NiAs-type BaO (P63/mmc) / optB88-vdW (remark: doubtful: the result may have an error that comes from the set-up or the analysis; without LO-TO splitting) / top optical phonon: 438 cm⁻¹ [lab value: BaO (Fm-3m): highest zone-centre phonon 146 cm⁻¹ (infrared TO mode)]